First-principles data

crystal; symmetry; system; method; remark; result; lab value
D03 Ta3W; Fm-3m; -; r²SCAN; -; "elastic shear modulus 75 GPa; Young's modulus (Y) 202 GPa"; -
Zr3V3C; Fd-3m; (111) surface; r²SCAN; -; ΔE_ads of undissociated H2 at the r²SCAN level -0.20 eV; -
Y2Hf2N3; R-3m, rhombohedral; (10-17) face; the study of adsorption in HSE06+D4 (starting from r2SCAN's structures); -; oxygen adsorption energy E_ads at the HSE06-D4 level -3.581 eV; -
Zr5Sb3S; P6_3/mcm, hexagonal; -; r2SCAN+rVV10; -; compression modulus 126 GPa; -
LiMgN; Pnma; -; HSE; -; "calculated minimum direct energy gap 3.48 eV; calculated density 2.44 g/cm³; decomposition energy (negative if stable) -67 meV/atom"; "LiMgN (alloy, Fm-3m): band gap 3.3 eV; LiMgN (antifluorite type): density 2.41 g/cm³"
ordered Sb2Te1.5S1.5; Cm, monoclinic; -; derived from HSE06, and from the study of doping limits (r2SCAN+rVV10, against HSE06's band edges); -; energy difference between the n-type and p-type doping limits 0.61 eV; -
BaSnS2; P2_1/c, monoclinic; (110) face; r²SCAN; -; γ_surf 0.33 J/m2; -
MgB2O4 (magnesium metaborate); C2/c, monoclinic; -; HSE; -; ΔHf -2.63 eV atom⁻¹; -
BiIn3S2; I4/mmm, tetragonal; -; r2SCAN+rVV10; -; "calculated density 6.77 g/cm³; decomposition energy (negative if stable) 110 meV/atom; atomisation energy per atom 3.15 eV atom⁻¹; electronic density of states at the Fermi level N(EF) 0.31 per eV per atom"; -
ordered Mg0.25Cd0.75Te; Amm2, orthorhombic; Cu on the Cd site; the study of a defect (r2SCAN+rVV10, along one configuration coordinate); -; FWHM of the defect emission band at 300 K 0.20 eV; -
Lu5Ga3; P63/mcm; -; r²SCAN; -; mean atomic volume 23.8 Å³/atom; -
MgIrGa; Pnma, orthorhombic; -; r²SCAN; -; net magnetization 0.00 μ_B/atom; -
ZnNiSi2O6; C2/c, monoclinic; -; r2SCANh; the magnetic order is undecided; net magnetization 0.00 μ_B/atom; -
MnPt7; Fm-3m, cubic; (111) face; RPBE; -; "RPBE-calculated hydrogen adsorption energy ΔE_H* -0.42 eV; RPBE-calculated oxygen adsorption energy ΔE_O* 0.94 eV; RPBE adsorption energy difference E_ads(H) − E_ads(O) -1.36 eV"; -
CsTmSiS4; P2_12_12_1, orthorhombic; (011) face; r²SCAN; -; γ_surf 0.28 J/m2; -
Hg8Cd15NbSe16S8; P1; -; r2SCAN+rVV10; -; ΔHf -0.53 eV atom⁻¹; -
K6Si2O7; P21/c; -; r2SCAN+rVV10, averaged at 300 K; -; average effective mass of holes 10.86 m0; -
FeSbTe; P2_1/c, monoclinic; (010) face; r²SCAN; -; WF 4.61 eV; -
CdZn4TeSe4; Imm2, orthorhombic; (110) face; r²SCAN; -; γ_surf 0.49 J/m2; -
Ti2NbC3; Pnma; dilute P solute; r²SCAN; -; "heat of solution of phosphorus on the carbon sublattice 0.29 eV; ΔH_sol(P on C site) at saturation 1.86 eV; P_C defect relaxation volume ΔV_rel 9.7 Å³"; -
PaZrCo; P4/mbm; (112) surface, no spin; r²SCAN; -; γ_surf 1.74 J/m2; -
LaRh3Si2; Imma, orthorhombic; -; r²SCAN; -; ΔHf -1.12 eV atom⁻¹; -
Ta2V3C4; C2/m; (31-2) surface; the study of adsorption in HSE06 (starting from r2SCAN's structures); -; hybrid-DFT (HSE06) adsorption energy for *O -1.067 eV; -
xenotime yttrium phosphate; -; -; evGW0; -; calculated bandgap energy 9.61 eV; optical gap 8.55 eV (powder, 7 K, exciton peak in VUV luminescence excitation spectrum)